[PET-OMat-S (machine-learned potential)] IrCu in R-3m, No. 166, point defect V(Ir)⁰, 32-atom cell, Cu-rich: ΔE_f = 1.88 eV
[PBE] CuPt-ordered GaP₀.₅As₀.₅ in R3m, No. 160, point defect V(P)⁰, 28-atom cell: calculated largest energy gap near the Fermi level = 0.657 eV, calculated ε(lowest unoccupied) − ε(highest occupied) = 0.000 eV; vs lab value: undoped GaP0.5As0.5 (alloy, F-43m): band gap = 2.0 eV (300 K)
[PBE] B2 ScRu in Pm-3m, No. 221, (110) face, 9.1 Å film: average DOS within approximately ±0.2 eV of the Fermi level = 0.987 states/eV per atom
[PBEsol] zincite (zinc oxide), point defect N(O), 12.5% N: length of lattice vector a = 3.219 Å, lattice parameter c = 5.245 Å, mean dopant–neighbour distance over the 4 closest atoms = 1.927 Å, per-atom volume change ΔV/V_0 = -0.272 %
[LDA] ordered Sn₀.₂₅Si₀.₇₅ in C2/m, No. 12: elastic Debye temperature θ_D = 438.9 K
[LDA] ordered Hf₀.₅Ti₀.₅N in P4/mmm, No. 123, (110) face, 6.5 Å film: surface energy = 1.76 J/m²
[PBE] MoSi2C3 in P3m1, neutral Cu interstitial, 24-atom cell: average DOS within approximately ±0.4 eV of the Fermi level = 0.315 states/eV per atom
[PBE] Na₃Pb₂ in C2/m, No. 12, (110) face, 15.2 Å film (remark: doubtful: it includes the strain energy of another functional's geometry): surface energy = 0.30 J/m²
[PBE] double perovskite Sr₂CoReO₆, (100) face, 11.2 Å film (remark: not the ground state): work function = 3.98 eV
[r2SCAN] InGaAlAs₃ in P3m1, No. 156, (11-20) face, 4.1 Å film: ionization energy = 5.61 eV
[r2SCAN] NaLaHfZrO6 in Cm (remark: doubtful): directionally averaged hole effective mass (harmonic mean) = 1.940 mₑ
[SevenNet-0 (machine-learned potential)] trinickel tetrasulfide (Ni₃S₄) in I4₁/amd, No. 141, point defect V(Ni)⁰ (4-fold site), 28-atom cell, S-rich: ΔE_f = 0.37 eV
[AM05] tetragonal tungsten disilicide in I4/mmm, No. 139, (001) face, 15.6 Å film (remark: doubtful: it includes the strain energy of another functional's geometry): surface energy = 2.85 J/m²
[MACE-MPA-0 (machine-learned potential)] TaRuCoAl in P4mm: frequency of the lowest Γ-point optical mode (negative values denote imaginary frequencies) = 132.3 1/cm
[r2SCAN] NbVMo2S8 in P-6m2, neutral V interstitial, 36-atom cell: average DOS within approximately ±0.4 eV of the Fermi level = 0.331 states/eV per atom, spin polarisation near the Fermi level = 1.81 %, total spin moment per cell = 4.759 Bohr magnetons, maximum spin magnetic moment on a single atom = 1.856 Bohr magnetons
[PBE] HfZr₃CN₃ in R3m, No. 160, point defect V(Zr)⁰ (site 2 of 3), 32-atom cell, from the pure elements: ΔE_f = 4.82 eV